Simulation summary

crystal & space group & case & theory & remark & bulk elastic modulus [GPa] & observed \\
\hline
Ag1 Ge1 Yb1 & P$\bar{6}$2m & - & DFT-PBEsol & - & 80 & - \\
TmPO4 & I41/amd & - & RPBE, Reuss's bound, as under hydrostatic pressure & - & 117 & bulk modulus 135 GPa (zircon, high-pressure powder XRD) \\
uvarovite garnet Ca$_3$Cr$_2$Si$_3$O$_{12}$ & - & - & PET-OMat, Reuss's bound at 300 K, on a structure that the potential relaxed and DFT didn't & - & 134 & bulk modulus 162 GPa (uvarovite, adiabatic) \\
trippkeite (copper(II) metaarsenite) & - & - & revPBE+D3 & - & 36 & - \\
Tm1 Zn1 & Pm$\bar{3}$m & - & MS2 & - & 72 & bulk modulus 70.7 GPa (300 K) \\
Ta$_2$AlC MAX phase & P6$_3$/mmc & - & revPBE+D3 & - & 214 & bulk modulus 251 GPa (MAX phase) \\
zincblende zinc sulfide & F$\bar{4}$3m & structure from r2SCAN relaxation & AFQMC, under hydrostatic pressure & in a supercell of 8 atoms, carried to the infinite crystal by the RPA & 84 & bulk modulus 77 GPa (zincblende) \\
Ca(OH)2 & P-3m1 & - & r2SCAN+D4, Reuss's bound, as under hydrostatic pressure & - & 37 & bulk modulus 39.6 GPa (trigonal portlandite (brucite group), single crystal, Brillouin spectroscopy) \\